Simulation summary

CsLiCd3O4 in Cm; PBEsol; formation energy from the elements: -1.23 eV/atom
In4SnSb in P4mm, No. 99; MACE-MPA-0 (machine-learned potential); formation energy from the elements: 0.03 eV/atom
karrooite (MgTi2O5) in Cmcm, No. 63; rSCAN (remark: doubtful: it includes the strain energy of another functional's geometry); formation energy from the elements: -3.34 eV/atom; vs measured: formation enthalpy -2509 kJ/mol (298 K, NIST-JANAF thermochemical tables)
Sc8S5O7 in C2; MACE-MPA-0 (machine-learned potential); formation energy from the elements: -2.79 eV/atom